Computed values

When MoBa₃O₆ [R3̄] is calculated with PET-OMat-S (machine-learned potential), the frequency of the lowest Γ-point optical mode (negative values denote imaginary frequencies) is 68.35 cm-1.

We ran DFT (r2SCAN) on GaCoFeV [F4̄3m] (+0.8% biaxial strain parallel to (001)) (remark: doubtful) and found that its frequency of the lowest Γ-point optical mode (negative values denote imaginary frequencies) is 210.5 cm-1.

When SnSrTeO₆ [P312] is calculated with DFT (PBEsol), the frequency of the lowest Γ-point optical mode (negative values denote imaginary frequencies) is 124.3 cm-1, the direction-averaged optical dielectric constant is 3.522, the Tr(κ_L)/3 at 300 K is 6.793 W/m-K, the κ_lat ⊥ c at 300 K is 8.387 W/m-K, the c-axis phonon thermal conductivity κ_ph at T = 300 K is 3.606 W/m-K and the mean phonon thermal conductivity κ_ph at 300 K, excluding phonon-isotope scattering is 6.882 W/m-K.

When TaNi [P4/nmm] is calculated with SevenNet-l3i5 (machine-learned potential), the frequency of the lowest Γ-point optical mode (negative values denote imaginary frequencies) is 90.40 cm-1.

When Na2Mg2PSb [P4mm] is calculated with PET-MAD-S 1.6 (machine-learned potential), the frequency of the lowest Γ-point optical mode (negative values denote imaginary frequencies) is 73.95 cm-1.

When Sc₂Cu₂SeSTe₂ [C2] is calculated with MACE-MPA-0+D3(BJ) (machine-learned potential), the frequency of the lowest Γ-point optical mode (negative values denote imaginary frequencies) is 60.46 cm-1.

We ran MACE-MPA-0+D3(BJ) (machine-learned potential) on YHOSe [P2₁/m] (-4.5% biaxial strain parallel to (001)) and found that its frequency of the lowest Γ-point optical mode (negative values denote imaginary frequencies) is 81.96 cm-1.

When chalcostibite copper antimony disulfide (+1.2% biaxial strain parallel to (100)) is calculated with DFT (r2SCAN), the frequency of the lowest Γ-point optical mode (negative values denote imaginary frequencies) is 33.32 cm-1, the Tr(κ_L)/3 at 300 K is 2.932 W/m-K and the mean phonon thermal conductivity κ_ph at 300 K, excluding phonon-isotope scattering is 2.940 W/m-K. Experimentally, unstrained CuSbS2 (Pnma) has a thermal conductivity of 1.5 W/(m K) (300 K).

We ran DFT (r2SCAN) on Cu₃RhTi₄ [P4mm] and found that its frequency of the lowest Γ-point optical mode (negative values denote imaginary frequencies) is 61.02 cm-1.

When CuNi₂PdSc₄ [R3̄m] (-0.5% biaxial strain parallel to (101̄0)) is calculated with DFT (r2SCAN), the frequency of the lowest Γ-point optical mode (negative values denote imaginary frequencies) is 71.82 cm-1.

When ZnSrP [C2/m] (cell parameters taken from CaZnP) is calculated with PET-OMat-S (machine-learned potential), the frequency of the lowest Γ-point optical mode (negative values denote imaginary frequencies) is 111.5 cm-1.

When BaRhO6I [P312] (+6.75% shear strain between [11-20] and [0001]) is calculated with DFT (PBEsol), the frequency of the lowest Γ-point optical mode (negative values denote imaginary frequencies) is 55.70 cm-1, the direction-averaged optical dielectric constant is 5.646 and the directionally averaged long-wavelength refractive index is 2.376.

We ran DFT (r2SCAN) on chalcopyrite CuBS₂ (uniaxial [110] strain of +1%, laterally clamped) and found that its frequency of the lowest Γ-point optical mode (negative values denote imaginary frequencies) is 101.0 cm-1, its direction-averaged optical dielectric constant is 7.757 and its directionally averaged long-wavelength refractive index is 2.785.

We ran r²SCAN+rVV10 on germanium monoxide (GeO) [P6₃mc] and found that its frequency of the lowest Γ-point optical mode (negative values denote imaginary frequencies) is 35.99 cm-1.

When ZnCdTl₂F₆ [P4/mmm] (pressurized to 8 GPa) is calculated with DFT (r2SCAN), the frequency of the lowest Γ-point optical mode (negative values denote imaginary frequencies) is -45.27 cm-1, the direction-averaged optical dielectric constant is 3.282, the directionally averaged long-wavelength refractive index is 1.812 and the signed birefringence (n_ε − n_ω) is 0.004.

We ran DFT (PBEsol) on CrWZr₄ [P4/mmm] and found that its frequency of the lowest Γ-point optical mode (negative values denote imaginary frequencies) is 51.36 cm-1.

We ran B1WC on Na₃ClF₂ [P3̄m1] and found that its frequency of the lowest Γ-point optical mode (negative values denote imaginary frequencies) is 104.8 cm-1.

When Au₄Nb [I4/m] (uniaxial strain ∥ [001]: -1.6%) is calculated with PET-OMat-S (machine-learned potential), the frequency of the lowest Γ-point optical mode (negative values denote imaginary frequencies) is 68.84 cm-1.

When Sn₂Hg₂CaSr [P3m1] is calculated with hybrid DFT (HSE06), the frequency of the lowest Γ-point optical mode (negative values denote imaginary frequencies) is 52.86 cm-1.

When SrGa2B2N [I4/mmm] (at 5 GPa) is calculated with DFT (PBEsol), the frequency of the lowest Γ-point optical mode (negative values denote imaginary frequencies) is 116.7 cm-1.

When NbPO5 [P4/nmm] (-0.8% biaxial strain in the (100) plane) is calculated with DFT (r2SCAN), the frequency of the lowest Γ-point optical mode (negative values denote imaginary frequencies) is -55.74 cm-1.

We ran DFT (PBEsol) on L12 Ni₃Mn [Pm3̄m] (+0.8% biaxial strain parallel to (001)) and found that its frequency of the lowest Γ-point optical mode (negative values denote imaginary frequencies) is 215.2 cm-1.

When ordered PbGe₀.₂₅Sn₀.₇₅ [Cmm2] is calculated with DFT-LDA, the frequency of the lowest Γ-point optical mode (negative values denote imaginary frequencies) is 20.66 cm-1.

When Sn₄SSe₂Te [P2/m] is calculated with DFT (PBEsol), the frequency of the lowest Γ-point optical mode (negative values denote imaginary frequencies) is -56.18 cm-1.